Simulation summary

| Formula | Symmetry | System | Theory | Remark | Result | experiment |
|---|---|---|---|---|---|---|
| TiWAl | Fmm2 | - | r2SCAN meta-GGA | - | cell parameter a 4.627 Å; lattice constant b 14.03 Å; c-axis lattice parameter 8.806 Å; mass density 9.015 g/cm3; mean NN distance 2.684 Å | - |
| Al<sub>2</sub>As<sub>2</sub>GaSb | I-4m2 | - | DFT (PBEsol) | doubtful | mean electronic dielectric constant ε<sub>∞</sub> 12.47; lattice thermal conductivity at room temperature, averaged over x, y and z 28.36 W m⁻¹ K⁻¹; phonon thermal conductivity perpendicular to the c-axis at room temperature 31.00 W m⁻¹ K⁻¹; average lattice thermal conductivity of the isotopically pure crystal at room temperature 28.74 W m⁻¹ K⁻¹; directionally averaged long-wavelength refractive index 3.531 | - |
| GaIn<sub>3</sub>Se<sub>4</sub> | R3m | under uniaxial strain of -0.8% in the [11-20] direction | MACE-MPA-0+D3(BJ) (machine-learned potential) | - | cell volume per atom 28.7 A^3/atom | - |
| GaInTe | P3m1 | - | r2SCAN meta-GGA | - | heat of formation -0.18 eV/atom | - |
| AgCIrSr<sub>2</sub> | P4/mmm | - | r2SCAN meta-GGA | - | heat of formation -0.30 eV/atom | - |
| AuCdNiSr | R3m | biaxial ε<sub>∥</sub> = +3%, (11-20) plane | r2SCAN meta-GGA | - | lowest optical phonon frequency at Γ (imaginary shown as negative) 65.77 cm^-1 | - |
| γ-N<sub>4</sub>Si<sub>3</sub> | Fd-3m | under uniaxial strain of +2.4% in the [001] direction | r2SCAN meta-GGA | - | cell volume per atom 8.4 A^3/atom | unstrained N4Si3 (P63/m): volume = 10.39 Å³/atom (150 K, diffraction) |
| CrNb<sub>6</sub> | C2/m | - | DFT (PBEsol) | - | density of states within about 0.2 eV of the Fermi energy 1.262 states/eV per atom; G<sub>VRH</sub> 24.24 GPa; Hill Young's modulus E<sub>H</sub> 69.74 GPa; Poisson's ratio from the Hill-averaged bulk and shear moduli 0.439; aggregate compressional wave velocity V<sub>P</sub> 5.047 km/s; v<sub>t</sub> (polycrystal) 1.670 km/s | - |
| O<sub>2</sub>Pb | Pnnm | P = 1.5 GPa | HSE06 hybrid DFT | - | theoretical lowest direct band-gap energy E<sub>dir</sub> 0.543 eV | - |
| InGa4P3As2 | I-4m2 | - | HSE06 hybrid DFT | - | lowest optical phonon frequency at Γ (imaginary shown as negative) 54.01 cm^-1 | - |
| Mg<sub>2</sub>O<sub>8</sub>SiSnZn<sub>2</sub> | C2/m | - | HSE12 | doubtful | orientationally averaged effective hole mass (harmonic average) 1.440 m0 | - |
| CuO<sub>6</sub>V<sub>2</sub> | P-1 | under uniaxial strain of -0.5% in the [001] direction | HSE06 hybrid DFT | - | theoretical bandgap energy 3.49 eV | - |
| Rh<sub>3</sub>Zr | Pm-3m | in the TiRh<sub>3</sub> lattice | HSE06 hybrid DFT | - | density of states within about 0.2 eV of the Fermi energy 0.520 states/eV per atom; average band velocity magnitude at E<sub>F</sub> 6.635 10⁵ m/s | - |
| AsF<sub>2</sub>S<sub>2</sub>Sb | Pmn2<sub>1</sub> | - | DFT-LDA | - | orientationally averaged effective hole mass (harmonic average) 0.956 m0 | - |
| Co<sub>3</sub>HfIn<sub>3</sub>Zn<sub>3</sub>Zr<sub>2</sub> | Imm2 | biaxial ε<sub>∥</sub> = +1.5%, (001) plane | DFT (PBEsol) | - | lowest optical phonon frequency at Γ (imaginary shown as negative) 39.34 cm^-1 | - |
| CdCsLiSe<sub>2</sub> | I-4m2 | - | DFT (PBEsol) | - | incompressibility 25 GPa | - |
| Au<sub>2</sub>HfZn | Fm-3m | - | HISS | - | density of states within about 0.2 eV of the Fermi energy 0.337 states/eV per atom; average band velocity magnitude at E<sub>F</sub> 8.869 10⁵ m/s | - |
| CoGa<sub>3</sub>Ni<sub>2</sub>Zr<sub>3</sub> | P-62m | in the Zr<sub>3</sub>CoNi<sub>2</sub>Al<sub>3</sub> lattice | r2SCAN meta-GGA | - | mean NN distance 2.586 Å; average of the 12 shortest interatomic distances from the Ga site 2.830 Å | - |
| AgLiO<sub>4</sub>Sr<sub>2</sub> | P4/mmm | under uniaxial strain of -1.5% in the [001] direction | HSE06 hybrid DFT | - | lowest optical phonon frequency at Γ (imaginary shown as negative) 101.9 cm^-1 | - |
| BiInO<sub>8</sub>Ta<sub>2</sub> | P-1 | biaxial ε<sub>∥</sub> = -0.8%, (001) plane | r2SCAN meta-GGA | - | cell volume per atom 12.6 A^3/atom | - |
| BaO<sub>12</sub>Sn<sub>4</sub>Sr<sub>3</sub> | P4/mmm | - | rigid-ion Morse (force field) | - | elastic constant C<sub>44</sub> 89.96 GPa; Poisson's ratio from the Hill-averaged bulk and shear moduli 0.251; aggregate compressional wave velocity V<sub>P</sub> 6.533 km/s; v<sub>t</sub> (polycrystal) 3.766 km/s; Debye temperature Θ<sub>D</sub> from the average sound velocity 521.4 K | - |
| B4N2PAs | R3m | +2.4% uniaxial strain along [11-20] | r2SCAN meta-GGA | - | lowest optical phonon frequency at Γ (imaginary shown as negative) 158.6 cm^-1 | - |
| CuInNi<sub>2</sub> | P4/mmm | - | OFR2 | - | cell volume per atom 12.8 A^3/atom | - |
| chalcopyrite CuInTe<sub>2</sub> | - | - | PET-OMAD-S (machine-learned potential) | - | heat of formation -0.21 eV/atom | formation enthalpy = -107.1 kJ/mol |
| La2PdIrGa4 | Amm2 | - | BEEF-vdW | doubtful: it relaxed to a cell whose proportions differ from the given one's by over 8% | cell volume per atom 20.7 A^3/atom | - |
| MoNiRu<sub>2</sub> | P-6m2 | P = 4.5 GPa | DFT (PBEsol) | - | phonon resistivity ρ<sub>ph</sub> perpendicular to c at room temperature 21.07 micro-ohm cm; c-axis electron-phonon resistivity at room temperature 27.42 micro-ohm cm; λ 0.706; 300 K electron mean free path 2.857 nm | - |
| Tl2Pb2S3 | C2/m | +1% biaxial strain in the (001) plane | HSE06 hybrid DFT | - | theoretical bandgap energy 0.80 eV | - |
| STeZn<sub>2</sub> | P3m1 | under uniaxial strain of -1.5% in the [0001] direction | sX-LDA | - | theoretical bandgap energy 1.00 eV | unstrained ZnS0.5Te0.5 (alloy): band gap = 2.36 eV |
| F<sub>6</sub>HfSr | R-3m | in the SrTiF<sub>6</sub> lattice | HSE06 hybrid DFT | - | theoretical lowest direct band-gap energy E<sub>dir</sub> 9.339 eV | - |
| AlGaB2Sb3As | Pm | - | r2SCAN+SOC | - | heat of formation 0.12 eV/atom | - |
| Br<sub>4</sub>Cl<sub>2</sub>Rb<sub>2</sub>Sn | C2/m | - | r2SCAN meta-GGA | - | ε(0) 6.9 | - |
| AgF<sub>5</sub>K<sub>2</sub> | P4/mmm | - | DFT-LDA | - | density of states within about 0.4 eV of the Fermi energy 0.396 states/eV per atom; G<sub>VRH</sub> 9.00 GPa; Hill Young's modulus E<sub>H</sub> 24.71 GPa; elastic constant C<sub>11</sub> 53.31 GPa; elastic constant C<sub>12</sub> 11.52 GPa; elastic constant C<sub>13</sub> 20.16 GPa | - |